{"compound": "AlVO3", "space_group": "R-3, #148", "method": "Boltzmann equation in the hybrid HSE06", "remark": "without scattering by spins", "ratio of maximum to minimum directional lattice thermal conductivity at 300 K from the Boltzmann transport equation with HSE06": 1.08, "lowest directional lattice thermal conductivity at 300 K from the Boltzmann transport equation with HSE06 [W/mK]": 21.02, "average lattice thermal conductivity at 300 K (HSE06) [W/mK]": 21.6}
{"compound": "hcp V", "system": "(20-21) slab", "experiment": "V (bcc, Im-3m): mean surface energy 2.5 J/m²", "method": "r2SCAN", "surface energy per unit area [J m-2]": 1.73}
{"compound": "Ac3AlS6", "space_group": "Cmc21", "method": "r2SCAN+rVV10", "magnetization M [Bohr magnetons per atom]": 0.00}
{"compound": "Ba3P4", "space_group": "Fdd2, #43", "method": "r2SCAN+rVV10", "crystal density [g/cm^3]": 4.26, "ΔE vs. competing phases [meV per atom]": -36, "cohesive energy [eV atom⁻¹]": 4.17}
{"compound": "Na2MgSiO4", "space_group": "Pc, #7", "method": "r2SCAN with the gap of HSE06, with independent particles", "Im(ñ) of the film at 193 nm": 0.02, "film RI at 193 nm": 1.79}
{"compound": "SrSn3S4", "space_group": "R-3m", "method": "r2SCAN", "volume per atom [A^3/atom]": 25.6}
{"compound": "Nd2S3", "space_group": "Pnma", "method": "r2SCAN", "shear modulus G [GPa]": 40, "modulus of elasticity in tension [GPa]": 103}
{"compound": "sillenite Bi12O16(PO4)", "method": "r2SCAN", "formation energy from the elements [eV atom⁻¹]": -1.42}
{"compound": "SrMgH4", "space_group": "Cmc21, #36", "method": "r2SCAN", "crystal density [g/cm^3]": 2.59, "ΔE vs. competing phases [meV per atom]": -6, "cohesive energy [eV atom⁻¹]": 2.63}
{"compound": "Mg2Rh3Al", "space_group": "Cmmm, #65", "system": "gap: HSE06", "method": "r2SCAN, with independent particles", "layer thickness d (OD = 3, λ = 193 nm) [nm]": 75, "film RI at 193 nm": 1.45, "Im(ñ) of the film at 193 nm": 1.46}
{"compound": "double perovskite Mn2CrSbO6", "experiment": "volume 10.63 Å³/atom (300 K, diffraction)", "method": "r2SCAN", "volume per atom [A^3/atom]": 10.6}
{"compound": "Ta2V3Si", "space_group": "P63/mmc, #194", "system": "(10-10) slab", "method": "r2SCAN", "surface energy per unit area [J m-2]": 2.64}
{"compound": "Ca2UO5", "space_group": "C2/c", "method": "DD-RSH-CAM with spin-orbit coupling", "calculated band gap [eV]": 5.77}
{"compound": "Mo4Ru", "space_group": "R-3m, #166", "system": "(01-15) slab", "method": "r2SCAN", "E_vac − EF [eV]": 4.62}
{"compound": "MnInAlS4", "space_group": "I-4, #82", "method": "r2SCAN", "lowest optical phonon frequency [cm-1]": 92}
{"compound": "In3AlSb4", "space_group": "P-43m, #215", "method": "G₀W₀@r2SCAN (with r2SCAN's spin-orbit coupling added)", "calculated direct QP gap (G₀W₀+SOC) [eV]": 0.60, "calculated Eg,dir − Eg (G0W0+SOC) [eV]": 0.00}
{"compound": "Rb2SnO2", "space_group": "P-1, #2", "method": "HSE06", "calculated band gap [eV]": 2.26}
{"compound": "Zn7Al", "space_group": "P-6m2", "method": "r2SCAN+rVV10", "crystal density [g/cm^3]": 6.92, "ΔE vs. competing phases [meV per atom]": 32, "cohesive energy [eV atom⁻¹]": 1.91, "total DOS at the Fermi energy [per eV per atom]": 0.21}
{"compound": "ThZn3", "space_group": "P63/mmc", "method": "r2SCAN", "shear modulus G [GPa]": 27.9, "modulus of elasticity in tension [GPa]": 75.8}
{"compound": "HoPtGe", "space_group": "Pnma", "method": "r2SCAN", "r2SCAN plasma frequency [eV]": 4.15, "electrical resistivity of a square nanowire 8 nm wide at 300 K (r2SCAN) [μΩ-cm]": 37.2, "phonon-limited resistivity at 77 K from the Ziman formula (r2SCAN) [μΩ-cm]": 6.83, "r2SCAN Drude scattering time τ at 300 K [fs]": 8.3, "temperature coefficient of the phonon-limited resistivity at 300 K [% per K]": 0.347, "resistivity ratio of the least conductive to the most conductive direction at the r2SCAN level": 1.99}
{"compound": "Ti2Cr3Si", "space_group": "P63/mmc", "method": "r2SCAN", "second-highest principal plasma energy divided by the highest": 1, "planar-surface αs [%]": 37, "visible light transmission (VLT) at 200 nm film thickness [%]": 0.00, "plasmonic FOM (−Re ε/Im ε) at 555 nm": 0.13, "power reflection coefficient at 555 nm [%]": 63, "difference in reflectivity between polarization directions at a wavelength of 555 nm [points]": 0}
{"compound": "SmCuIn2", "space_group": "Cmcm, #63", "system": "(112) slab", "method": "r2SCAN", "surface energy per unit area [J m-2]": 0.93}
{"compound": "Cu2CdSiTeSe3", "space_group": "Cm, #8", "method": "r2SCAN+rVV10", "crystal density [g/cm^3]": 5.61, "ΔE vs. competing phases [meV per atom]": 18, "cohesive energy [eV atom⁻¹]": 3.51}
{"compound": "V6CoNi", "space_group": "Pm-3, #200", "system": "(211) slab, ISPIN = 1", "method": "r2SCAN", "surface energy per unit area [J m-2]": 3.12}